[HSE06] MgCN2 (magnesium cyanamide) (space group R-3m), As_N center, 1 in 32: calculated largest spacing between adjacent energy levels near the Fermi level = 4.066 eV, calculated occupied-unoccupied gap = 4.066 eV
[PBE0] Rb2Sb2Al2O7 (space group P-3m1), F_O center (5-fold site), 1 in 14 (remark: doubtful): calculated largest spacing between adjacent energy levels near the Fermi level = 2.247 eV
[PBEsol] ScVO4 (space group P2/c), neutral V vacancy, 48-atom cell (remark: doubtful): calculated largest spacing between adjacent energy levels near the Fermi level = 1.095 eV; vs lab value: undoped ScVO4 (I41/amd): optical gap 3.49 eV (77 K, lowest band of the luminescence excitation spectrum)
[HSE06] Ba3Mn2WO9 (space group P-3m1), V_O^{0} center (next to 1 Mn and 1 W), 30-atom cell (remark: doubtful: the moment doesn't fit the electron count, so bands are partly filled on this k-mesh): calculated largest spacing between adjacent energy levels near the Fermi level = 0.228 eV, calculated occupied-unoccupied gap = 0.000 eV, total spin magnetic moment of the cell = 17.5 Bohr magnetons, max. atomic spin moment ms = 4.188 Bohr magnetons
[HSE06+D3] LaH2I (space group P-3m1), Y substituting for La, 25% Y: calculated largest spacing between adjacent energy levels near the Fermi level = 2.468 eV, calculated occupied-unoccupied gap = 2.468 eV
[B3LYP] RaB2PbO6 (space group R-3): calculated largest spacing between adjacent energy levels near the Fermi level = 3.876 eV, calculated occupied-unoccupied gap = 3.876 eV
[HSE06] CsNiCl3-type caesium cadmium bromide, Cd_i^{0} center, 30-atom cell: calculated largest spacing between adjacent energy levels near the Fermi level = 2.852 eV, calculated occupied-unoccupied gap = 2.852 eV; vs lab value: undoped CsCdBr3 (P63/mmc): optical gap 4.1 eV (experimental value quoted from earlier work)
[PBE0] Cs3PoSe (space group P-6), Sb substituting for Po (site 2 of 2), 1 in 6 (remark: doubtful): calculated largest spacing between adjacent energy levels near the Fermi level = 1.717 eV
[DD-RSH-CAM] Na2YScSe4 (space group P2/m): calculated largest spacing between adjacent energy levels near the Fermi level = 2.925 eV, calculated occupied-unoccupied gap = 2.925 eV
[r2SCAN] ordered Si0.5Ge0.25Sn0.25 (space group I2_12_12_1), Si_Ge^{0} center, 32-atom cell: calculated largest spacing between adjacent energy levels near the Fermi level = 0.470 eV, calculated occupied-unoccupied gap = 0.470 eV
[r2SCAN] Mg3CdZn3O7 (space group R3m), V_Mg^{0} center (site 1 of 3), 42-atom cell (remark: doubtful: the moment doesn't fit the electron count, so bands are partly filled on this k-mesh): calculated largest spacing between adjacent energy levels near the Fermi level = 1.008 eV, calculated occupied-unoccupied gap = 0.000 eV
[r2SCAN] Na2AcSbTe4 (space group P2/m): calculated largest spacing between adjacent energy levels near the Fermi level = 1.073 eV, calculated occupied-unoccupied gap = 1.073 eV
[MN12-SX] LaSi2TaO8 (space group I-4): calculated largest spacing between adjacent energy levels near the Fermi level = 4.896 eV, calculated occupied-unoccupied gap = 4.896 eV
[SOGGA11-X] In3GaAl4N8 (space group P3m1), P_N center (site 2 of 8), 1 in 32: calculated largest spacing between adjacent energy levels near the Fermi level = 2.962 eV, calculated occupied-unoccupied gap = 2.962 eV
[RS-DDH] ScAgCr2O8 (space group I-4m2), V_O^{0} center (3-fold site), 36-atom cell (remark: doubtful): calculated largest spacing between adjacent energy levels near the Fermi level = 1.149 eV
[HSE12] zinc-blende GaP (space group F-43m), Se substituting for Ga, 6.25% Se (remark: doubtful): calculated largest spacing between adjacent energy levels near the Fermi level = 0.817 eV; vs lab value: undoped GaP (cubic, F-43m): band gap 2.26 eV (300 K)